Computed values

At the r2SCAN meta-GGA level, Ta<sub>2</sub>NbW<sub>3</sub> (Cmmm) ((001)-plane biaxial strain: +2%) shows a unit cell dimension a of 3.290 Å, a unit-cell edge length b of 4.690 Å, a c of 13.33 Å, a D<sub>calc</sub> of 16.25 g/cc, an average distance from each atom to its closest neighbor of 2.762 Å and a smallest first-neighbour distance of tantalum of 2.760 Å.

According to GGA-PBE, CdZn<sub>3</sub>STe<sub>3</sub> (Pm) has a unit cell dimension a of 10.29 Å, a unit-cell edge length b of 4.315 Å, a c of 10.30 Å, a D<sub>calc</sub> of 5.262 g/cc, an average distance from each atom to its closest neighbor of 2.564 Å and a β (conventional cell) of 93.11 deg.

At the DFT-LDA level, HfTiTaN3 (P3m1) shows a unit cell dimension a of 3.072 Å, a c of 7.496 Å, a D<sub>calc</sub> of 12.18 g/cc and an average distance from each atom to its closest neighbor of 2.155 Å.

According to GGA-PBE, CuAu-ordered In<sub>0.5</sub>Ga<sub>0.5</sub>P (P-4m2) ((001)-plane biaxial strain: +3%) has a unit cell dimension a of 4.162 Å, a c of 5.600 Å, a D<sub>calc</sub> of 4.220 g/cc, an average distance from each atom to its closest neighbor of 2.478 Å, a smallest first-neighbour distance of gallium of 2.446 Å and a maximum first-shell bond length around gallium of 2.446 Å.

At the PBE+U level, GdRh<sub>2</sub>Ni<sub>8</sub>Si<sub>2</sub> (P4/nmm) shows a unit cell dimension a of 8.321 Å and a c of 4.822 Å.

According to PBE+D3(BJ), ScSbSeTe<sub>2</sub> (R3m) has a unit cell dimension a of 4.056 Å, a c of 29.21 Å, a D<sub>calc</sub> of 5.996 g/cc, an average distance from each atom to its closest neighbor of 2.861 Å, a smallest first-neighbour distance of selenium of 2.788 Å and a maximum first-shell bond length around selenium of 3.122 Å.

According to DFT-LDA, hexagonal Mg2Ni (P6222) (-2% uniaxial strain along [0001]) has a unit cell dimension a of 5.101 Å, a c of 12.65 Å, a D<sub>calc</sub> of 3.751 g/cc, an average distance from each atom to its closest neighbor of 2.580 Å, a smallest first-neighbour distance of nickel of 2.551 Å and a maximum first-shell bond length around nickel of 2.628 Å. When unstrained Mg2Ni (P6222) is measured, a = 5.198, c = 13.21 Å (diffraction). When unstrained Mg2Ni (hexagonal, P6222) is measured, the density is 3.43 g/cm³ (calculated from unit cell).

At the GGA-PBE level, In<sub>7</sub>P<sub>5</sub>As<sub>2</sub> (R3m) ((0001)-plane biaxial strain: +0.5%) shows a unit cell dimension a of 4.282 Å, a c of 72.83 Å, a D<sub>calc</sub> of 4.775 g/cc, an average distance from each atom to its closest neighbor of 2.599 Å, a smallest first-neighbour distance of arsenic of 2.645 Å and a maximum first-shell bond length around arsenic of 2.675 Å.

According to r2SCAN meta-GGA, Ge<sub>5</sub>C<sub>7</sub> (Cm) ((010)-plane biaxial strain: -1.5%) has a unit cell dimension a of 13.27 Å, a unit-cell edge length b of 2.875 Å, a c of 7.696 Å, a D<sub>calc</sub> of 5.145 g/cc, an average distance from each atom to its closest neighbor of 1.747 Å and a smallest first-neighbour distance of carbon of 1.338 Å.

At the GGA-PBE level, ordered MgS<sub>0.5</sub>Se<sub>0.5</sub> (P-4m2) shows a unit cell dimension a of 4.132 Å, a c of 5.835 Å, a D<sub>calc</sub> of 2.661 g/cc and an average distance from each atom to its closest neighbor of 2.507 Å.

According to rev-vdW-DF2, Ge<sub>2</sub>SbGaTe<sub>5</sub> (P3m1) (P = 3 GPa) has a unit cell dimension a of 4.122 Å, a c of 16.28 Å, a D<sub>calc</sub> of 6.756 g/cc, an average distance from each atom to its closest neighbor of 2.889 Å, a smallest first-neighbour distance of germanium of 2.898 Å and a maximum first-shell bond length around germanium of 2.937 Å.

At the GGA-PBEsol level, BiInK₂I₆ (Fm3̄m) shows a unit cell dimension a of 12.33 Å, a D<sub>calc</sub> of 4.118 g/cc, an average distance from each atom to its closest neighbor of 3.319 Å, a smallest first-neighbour distance of iodine of 3.050 Å and a maximum first-shell bond length around iodine of 3.117 Å.

At the r2SCAN meta-GGA level, HfZrTi2Si4 (Pmmm) shows a unit cell dimension a of 3.759 Å, a unit-cell edge length b of 4.441 Å, a c of 7.711 Å, a D<sub>calc</sub> of 6.163 g/cc, an average distance from each atom to its closest neighbor of 2.687 Å and a smallest first-neighbour distance of hafnium of 2.681 Å.

At the r2SCAN meta-GGA level, marcasite-type ruthenium diantimonide ((001)-plane biaxial strain: +1%) shows a unit cell dimension a of 6.037 Å, a unit-cell edge length b of 6.780 Å, a c of 3.197 Å, a D<sub>calc</sub> of 8.745 g/cc, an average distance from each atom to its closest neighbor of 2.668 Å and a smallest first-neighbour distance of ruthenium of 2.668 Å. As measured, RuSb2 (Pnnm) has a = 5.951, b = 6.674, c = 3.179 Å (diffraction, on the paper's own axes). As measured, unstrained RuSb2 (loellingite, Pnnm) has a density of 9.18 g/cm³ (298 K).

According to PBE+D3(BJ), WMo2ReS8 (P-6m2) has a unit cell dimension a of 3.148 Å, a c of 24.02 Å, a D<sub>calc</sub> of 6.593 g/cc and an average distance from each atom to its closest neighbor of 2.401 Å.

At the r2SCAN meta-GGA level, Hf<sub>2</sub>W<sub>2</sub>AlC<sub>3</sub> (P-3m1) ((0001)-plane biaxial strain: +3%) shows a unit cell dimension a of 3.298 Å, a c of 23.35 Å, a D<sub>calc</sub> of 11.90 g/cc, an average distance from each atom to its closest neighbor of 2.300 Å, a smallest first-neighbour distance of carbon of 2.128 Å and a maximum first-shell bond length around carbon of 2.373 Å.